Relaxed structures from a DFT study of interstitial Ni in GeSe2 (I-42d)

They can include metastable forms and reference structures, such as a clean host or a free molecule. Learned potentials proposed many of the starting structures, and made any amorphous part.

A periodic cell (Ge16NiSe32, charge -1, net moment 1 μB), relaxed in DD-RSH-CAM:
49
Lattice="-11.5864 0 0 0 -11.5864 0 -5.7932 -5.7932 9.6418" pbc="T T T"
Ge -5.856 -5.836 0.019
Ge -11.446 -11.46 0.544
Se -9.757 -9.539 1.007
Se -7.321 -7.376 1.069
Se -4.384 -10.18 1.186
Se -1.356 -7.177 1.204
Se -10.274 -4.276 1.202
Se -7.2 -1.506 1.199
Se -4.383 -4.433 1.295
Se -1.777 -1.657 1.376
Ge -11.33 -8.527 2.333
Ge -5.847 -8.728 2.354
Ge -11.819 -2.978 2.457
Ge -5.795 -2.903 2.471
Se -12.867 -10.068 3.35
Se -10.235 -13.12 3.535
Se -4.32 -7.303 3.462
Se -7.29 -4.36 3.561
Se -7.223 -10.095 3.693
Se -4.433 -13.117 3.796
Se -10.155 -7.113 3.822
Se -13.012 -4.437 3.879
Ge -2.779 -8.706 4.606
Ge -8.666 -8.616 4.843
Ge -8.763 -2.929 4.753
Ge -14.513 -2.968 4.936
Se -4.22 -10.114 5.829
Se -7.333 -13.032 5.902
Se -13.102 -7.26 5.946
Se -13.061 -13.042 6.045
Se -10.139 -10.098 5.976
Se -7.196 -7.267 6.098
Se -10.06 -4.392 6.074
Se -4.362 -4.346 6.181
Ge -8.763 -11.619 7.127
Ge -14.455 -11.508 7.16
Ge -14.572 -5.921 7.297
Ge -8.53 -5.725 7.306
Se -7.192 -10.192 8.209
Se -12.987 -16.069 8.342
Se -15.943 -12.91 8.312
Se -10.188 -7.217 8.263
Se -13.028 -10.136 8.449
Se -10.113 -12.994 8.47
Se -7.168 -15.968 8.579
Se -15.923 -7.185 8.658
Ni -8.759 -8.828 9.515
Ge -5.79 -11.548 9.596
Ge -11.583 -5.847 9.631

A periodic cell (Ge16NiSe32, charge +4), relaxed in DD-RSH-CAM:
49
Lattice="-11.5864 0 0 0 -11.5864 0 -5.7932 -5.7932 9.6418" pbc="T T T"
Ge -11.164 -5.477 0.384
Se -1.313 -2.018 0.99
Se -7.437 -7.396 1.099
Se -7.17 -1.535 1.117
Se -10.258 -10.29 1.246
Se -4.433 -10.138 1.161
Se -1.289 -6.809 1.337
Se -4.504 -4.693 1.278
Se -9.741 -4.222 1.742
Ge -5.92 -8.744 2.337
Ge -11.673 -8.753 2.375
Ge -5.635 -2.778 2.356
Ge -11.458 -3.03 2.793
Se -4.067 -13.008 3.445
Se -13.189 -10.139 3.474
Se -4.466 -7.293 3.502
Se -7.356 -10.185 3.562
Se -10.238 -7.295 3.555
Se -6.879 -4.341 3.65
Se -9.895 -13.071 3.889
Se -12.958 -4.395 3.918
Ge -8.719 -8.675 4.73
Ge -3.058 -8.719 4.725
Ge -14.491 -14.466 4.908
Ge -8.334 -3.077 4.952
Se -4.459 -10.187 5.928
Se -13.156 -7.315 5.899
Se -7.252 -7.251 5.919
Se -9.991 -4.347 6.019
Se -13.107 -12.974 6.102
Se -7.357 -12.827 6.119
Se -4.364 -4.278 6.097
Ge -9.568 -12.039 6.229
Se -10.151 -9.822 6.306
Ge -14.473 -5.799 7.148
Ge -14.555 -11.474 7.187
Ge -8.687 -5.913 7.211
Se -13.01 -15.987 8.33
Se -10.141 -12.955 8.4
Se -13.096 -10.077 8.404
Se -15.863 -7.28 8.36
Se -10.156 -7.293 8.417
Se -7.333 -16.078 8.528
Se -16.06 -12.77 8.49
Se -6.818 -9.53 8.993
Ni -8.589 -11.271 9.287
Ge -5.746 -5.877 9.5
Ge -11.887 -11.678 9.59
Ge -11.594 -5.8 9.564

A periodic cell (Ge16NiSe32, charge +4, net moment 2 μB), relaxed in DD-RSH-CAM with forces of up to 0.11 eV/Å left:
49
Lattice="-11.5864 0 0 0 -11.5864 0 -5.7932 -5.7932 9.6418" pbc="T T T"
Ge -11.146 -5.499 0.379
Se -1.322 -2.034 0.952
Se -7.433 -7.4 1.102
Se -7.17 -1.524 1.122
Se -4.424 -10.128 1.17
Se -10.261 -10.295 1.256
Se -4.537 -4.692 1.3
Se -1.261 -6.821 1.36
Se -9.736 -4.228 1.732
Ge -5.921 -8.747 2.35
Ge -11.67 -8.761 2.397
Ge -5.649 -2.773 2.369
Ge -11.465 -3.033 2.766
Se -4.057 -13.013 3.43
Se -13.196 -10.138 3.486
Se -4.473 -7.295 3.52
Se -7.358 -10.191 3.566
Se -10.224 -7.309 3.564
Se -6.891 -4.323 3.669
Se -9.91 -13.062 3.86
Se -12.964 -4.393 3.895
Ge -8.711 -8.681 4.744
Ge -3.059 -8.714 4.74
Ge -14.486 -14.465 4.9
Ge -8.362 -3.067 4.955
Se -4.458 -10.187 5.939
Se -13.149 -7.313 5.905
Se -7.249 -7.25 5.924
Se -10.004 -4.353 6.013
Se -13.105 -12.974 6.098
Se -7.377 -12.834 6.119
Se -4.354 -4.267 6.099
Ge -9.599 -12.05 6.2
Se -10.131 -9.825 6.333
Ge -14.463 -5.789 7.147
Ge -14.556 -11.48 7.192
Ge -8.686 -5.904 7.207
Se -12.999 -15.982 8.33
Se -10.171 -12.973 8.36
Se -13.113 -10.076 8.415
Se -15.848 -7.263 8.365
Se -10.148 -7.277 8.426
Se -7.329 -16.069 8.52
Se -16.059 -12.795 8.479
Se -6.752 -9.523 8.949
Ni -8.592 -11.251 9.296
Ge -5.748 -5.872 9.499
Ge -11.893 -11.684 9.581
Ge -11.588 -5.79 9.575

A periodic cell (Ge16NiSe32, charge +2), relaxed in DD-RSH-CAM:
49
Lattice="-11.5864 0 0 0 -11.5864 0 -5.7932 -5.7932 9.6418" pbc="T T T"
Ge -5.863 -11.539 0.056
Ge -11.532 -5.866 0.083
Se -10.22 -10.213 1.214
Se -4.382 -10.142 1.21
Se -1.437 -7.261 1.227
Se -7.192 -7.197 1.206
Se -4.353 -4.375 1.243
Se -10.157 -4.327 1.201
Se -7.237 -1.495 1.172
Se -1.457 -1.453 1.242
Ge -11.607 -8.728 2.429
Ge -5.803 -8.682 2.414
Ge -5.789 -2.835 2.444
Ge -11.597 -2.967 2.462
Se -10.16 -13.055 3.579
Se -4.304 -13.031 3.607
Se -13.04 -10.141 3.64
Se -7.258 -10.13 3.58
Se -10.146 -7.282 3.59
Se -4.356 -7.271 3.616
Se -13.079 -4.364 3.62
Se -7.216 -4.32 3.585
Ge -14.492 -14.491 4.841
Ge -8.697 -8.705 4.78
Ge -2.922 -8.71 4.811
Ge -8.696 -2.9 4.766
Se -10.131 -4.359 5.948
Se -13.061 -13.057 6.04
Se -7.259 -13.054 5.976
Se -4.33 -10.177 6.008
Se -10.135 -10.11 6.041
Se -13.096 -7.255 6.013
Se -7.26 -7.302 6.04
Se -4.35 -4.348 6.016
Ge -8.734 -11.641 7.137
Ge -8.659 -5.761 7.126
Ge -14.493 -11.604 7.223
Ge -14.508 -5.797 7.208
Se -7.145 -10.256 8.329
Se -10.249 -7.148 8.306
Se -13.039 -15.958 8.399
Se -7.3 -15.942 8.425
Se -15.94 -13.038 8.431
Se -10.093 -13.038 8.442
Se -13.032 -10.16 8.404
Se -15.953 -7.231 8.416
Ni -8.694 -8.705 9.453
Ge -11.592 -11.609 9.558
Ge -5.82 -5.788 9.557

A periodic cell (Ge16NiSe32), relaxed in HSE06:
49
Lattice="-11.5864 0 0 0 -11.5864 0 -5.7932 -5.7932 9.6418" pbc="T T T"
Ge -5.781 -0.037 0.01
Ge -11.515 -11.54 0.168
Se -9.988 -9.842 1.095
Se -4.366 -10.175 1.212
Se -7.25 -7.287 1.163
Se -1.416 -7.192 1.217
Se -10.23 -4.28 1.191
Se -7.202 -1.5 1.193
Se -4.36 -4.403 1.278
Se -1.632 -1.517 1.368
Ge -5.807 -8.71 2.39
Ge -11.482 -8.604 2.374
Ge -11.706 -2.944 2.463
Ge -5.793 -2.889 2.467
Se -12.952 -10.083 3.511
Se -10.185 -13.091 3.589
Se -7.229 -10.109 3.646
Se -4.328 -7.288 3.558
Se -7.255 -4.354 3.596
Se -4.382 -13.067 3.712
Se -10.131 -7.187 3.695
Se -13.034 -4.403 3.751
Ge -14.423 -8.696 4.737
Ge -8.677 -8.655 4.82
Ge -8.714 -2.915 4.789
Ge -14.498 -2.932 4.873
Se -4.278 -10.127 5.941
Se -13.07 -13.04 6.04
Se -7.291 -13.02 5.957
Se -10.145 -10.11 5.984
Se -13.04 -7.24 5.955
Se -10.102 -4.377 6.022
Se -7.221 -7.269 6.058
Se -4.33 -4.347 6.1
Ge -14.476 -11.551 7.203
Ge -8.742 -11.594 7.154
Ge -14.491 -5.859 7.231
Ge -8.605 -5.761 7.233
Se -7.24 -10.15 8.325
Se -10.154 -7.248 8.333
Se -12.985 -16.021 8.389
Se -15.956 -12.958 8.385
Se -10.104 -13.012 8.446
Se -13.029 -10.15 8.444
Se -7.229 -15.948 8.476
Se -15.907 -7.222 8.472
Ge -11.608 -11.618 9.622
Ge -5.803 -11.562 9.64
Ni -8.711 -8.74 9.637

A periodic cell (Ge16NiSe32), relaxed in DD-RSH-CAM:
49
Lattice="-11.5864 0 0 0 -11.5864 0 -5.7932 -5.7932 9.6418" pbc="T T T"
Ge -5.704 -5.699 0.008
Ge -0.079 -0.099 0.013
Se -1.495 -7.231 1.133
Se -10.261 -10.196 1.187
Se -4.303 -10.144 1.151
Se -7.132 -7.194 1.154
Se -10.272 -4.306 1.242
Se -7.109 -1.487 1.224
Se -4.225 -4.312 1.293
Se -1.573 -1.487 1.28
Ge -11.631 -8.658 2.339
Ge -5.758 -8.707 2.336
Ge -11.67 -2.891 2.497
Ge -5.708 -2.89 2.491
Se -7.251 -10.133 3.476
Se -10.126 -7.254 3.487
Se -10.155 -13.071 3.638
Se -13.02 -10.079 3.607
Se -4.35 -7.299 3.606
Se -7.222 -4.318 3.616
Se -4.313 -13.052 3.747
Se -13.042 -4.334 3.753
Ge -8.682 -8.692 4.675
Ge -14.484 -8.69 4.824
Ge -8.676 -2.899 4.818
Ge -14.477 -14.487 4.957
Se -10.122 -10.108 5.886
Se -7.255 -7.256 5.883
Se -7.262 -13.009 6
Se -4.293 -10.158 6.03
Se -10.103 -4.357 6.011
Se -13.103 -7.239 6.058
Se -4.343 -4.335 6.139
Se -13.046 -13.049 6.158
Ge -8.686 -11.5 7.134
Ge -8.687 -5.872 7.139
Ge -14.455 -11.546 7.301
Ge -14.515 -5.818 7.306
Se -10.1 -7.358 8.348
Se -7.276 -16.066 8.405
Se -10.087 -12.905 8.396
Se -7.273 -10.027 8.354
Se -12.988 -16.032 8.474
Se -15.956 -12.935 8.478
Se -13.013 -10.098 8.49
Se -15.932 -7.284 8.499
Ge -5.876 -11.513 9.625
Ni -8.691 -8.691 9.627
Ge -11.487 -5.864 9.624

A periodic cell (Ge16NiSe32), relaxed in DD-RSH-CAM with forces of up to 0.14 eV/Å left:
49
Lattice="-11.5864 0 0 0 -11.5864 0 -5.7932 -5.7932 9.6418" pbc="T T T"
Ge -11.579 -5.777 0.005
Ge -5.84 -5.847 0.018
Ge -11.505 -11.517 0.148
Se -9.975 -9.825 1.103
Se -4.385 -10.18 1.209
Se -7.294 -7.339 1.155
Se -1.399 -7.196 1.225
Se -10.214 -4.291 1.197
Se -7.2 -1.502 1.183
Se -4.368 -4.429 1.304
Se -1.578 -1.49 1.333
Ge -5.839 -8.735 2.395
Ge -11.474 -8.605 2.387
Ge -11.684 -2.929 2.45
Ge -5.781 -2.881 2.456
Se -12.958 -10.087 3.5
Se -4.35 -7.304 3.543
Se -10.163 -13.073 3.564
Se -7.244 -4.33 3.595
Se -4.365 -13.06 3.691
Se -7.234 -10.128 3.685
Se -10.14 -7.201 3.731
Se -13.028 -4.368 3.74
Ge -2.846 -8.699 4.72
Ge -8.685 -8.672 4.845
Ge -8.712 -2.902 4.779
Ge -14.493 -14.5 4.876
Se -13.058 -7.236 5.934
Se -7.291 -13.037 5.973
Se -10.145 -10.12 6.024
Se -4.265 -10.124 5.952
Se -10.088 -4.365 6.014
Se -13.057 -13.038 6.051
Se -7.226 -7.276 6.071
Se -4.333 -4.339 6.082
Ge -8.74 -11.616 7.178
Ge -14.466 -11.549 7.213
Ge -14.503 -5.856 7.217
Ge -8.605 -5.752 7.227
Se -7.193 -10.175 8.296
Se -10.188 -7.214 8.302
Se -13.007 -16.015 8.379
Se -15.94 -12.958 8.393
Se -7.239 -15.933 8.474
Se -10.11 -13.015 8.479
Se -13.027 -10.158 8.463
Se -15.918 -7.216 8.463
Ni -8.728 -8.748 9.612
Ge -11.596 -5.815 9.64

A periodic cell (Ge16NiSe32, charge +2, net moment 2 μB), relaxed in DD-RSH-CAM:
49
Lattice="-11.5864 0 0 0 -11.5864 0 -5.7932 -5.7932 9.6418" pbc="T T T"
Ge -5.838 -11.538 0.095
Ge -11.518 -5.86 0.1
Se -10.21 -10.199 1.24
Se -7.151 -7.206 1.234
Se -1.43 -7.249 1.245
Se -10.157 -4.311 1.222
Se -7.193 -1.509 1.213
Se -4.344 -10.157 1.255
Se -4.303 -4.391 1.321
Se -1.464 -1.43 1.315
Ge -11.591 -8.707 2.449
Ge -5.769 -8.69 2.45
Ge -11.596 -2.961 2.494
Ge -5.753 -2.85 2.495
Se -10.146 -13.062 3.602
Se -7.233 -10.126 3.617
Se -10.121 -7.272 3.61
Se -7.203 -4.329 3.611
Se -4.293 -13.034 3.678
Se -13.009 -10.119 3.677
Se -4.329 -7.281 3.661
Se -13.053 -4.36 3.681
Ge -8.678 -8.696 4.802
Ge -8.679 -2.904 4.781
Ge -14.47 -14.491 4.904
Ge -14.474 -8.704 4.865
Se -7.253 -13.052 5.987
Se -10.109 -4.346 5.978
Se -13.027 -13.062 6.093
Se -4.292 -10.175 6.058
Se -10.111 -10.108 6.062
Se -7.246 -7.291 6.07
Se -13.075 -7.243 6.07
Se -4.33 -4.343 6.079
Ge -8.712 -11.64 7.159
Ge -8.65 -5.754 7.155
Ge -14.447 -11.595 7.272
Ge -14.499 -5.801 7.272
Se -7.096 -10.257 8.304
Se -10.265 -7.141 8.296
Se -13.036 -15.954 8.465
Se -7.289 -15.948 8.466
Se -15.895 -13.029 8.48
Se -10.061 -13.032 8.479
Se -12.993 -10.152 8.463
Se -15.948 -7.241 8.47
Ni -8.679 -8.698 9.458
Ge -11.545 -11.6 9.612
Ge -5.815 -5.793 9.609
